Experiment gives RhSn (P213) a volume of 16.90 Å³/atom (diffraction). We ran r²SCAN on RhSn (space group P6₃/mmc, no. 194) and found that its mean atomic volume is 19.0 Å^3/atom.